formula & symmetry & system & theory & result & observed \\
\hline
orthorhombic CaAl2S4 & Fddd & Vac_S (q = 0) defect, Wyckoff position 32h (0.0, 0.34, 0.5), in the S-rich limit & r²SCAN & energy of formation 3.5 eV & - \\
orthorhombic WO3 & Pbcm & - & r²SCAN & energy above the convex hull 7 meV/atom; cohesive energy 6.43 eV/atom; density 6.89 g/cm³; formation energy E_f calculated with spin–orbit coupling (SOC) -2.291 eV/atom & WO3 (P21/c): cohesive energy = 2439.8 kJ/mol (atomisation enthalpy at 298 K), formation enthalpy = -842.9 kJ/mol; WO3 (α): density = 7.29 g/cm³ (theoretical (fully dense) density) \\
trigonal LaScPt2Si2(10-10) surface & P-3m1 & top layer PtSi, then PtSi & r²SCAN & work function φ 4.8 eV & - \\
B19 MoIr & Pmma & Ir and Mo on each other's sites, charge: 0 & r²SCAN & energy cost of swapping two nearby atoms 1.27 eV & - \\
monoclinic Al2Se3 & Cc & As_Se defect, 4a position with (x, y, z) = (0.16, 0.08, 0.38) & r2SCAN+rVV10 with HSE06 band edges & transition level ε(+/0) measured from the VBM 0.58 eV; transition level ε(+/0) measured down from the CBM 2.38 eV; transition level ε(0/−) measured from the VBM 0.97 eV; transition level ε(0/−) measured down from the CBM 2.00 eV & - \\
trigonal MgHgSe2(11-20) surface & P3m1 & top layer MgHgSe2, then MgHgSe2 & r2SCAN+rVV10 & change in distance of the outermost Mg atoms from the slab midplane on relaxation -0.57 Å; change in distance of the outermost Hg atoms from the slab midplane on relaxation -0.40 Å & - \\
cubic W3Mo & Fm-3m & paired Mo-on-W and W-on-Mo antisites, charge: 0 & r²SCAN & energy cost of swapping two nearby atoms 0.01 eV & - \\
monoclinic Y2ZnO4 & C2/m & Vac_Zn defect & r2SCAN with HSE06 band edges & number of singly occupied orbitals in the +2 charge state 2; number of singly occupied orbitals in the +1 charge state 1; number of singly occupied orbitals in the 0 charge state 0.00; number of singly occupied orbitals in the -1 charge state 1; number of singly occupied orbitals in the -2 charge state 0.00 & - \\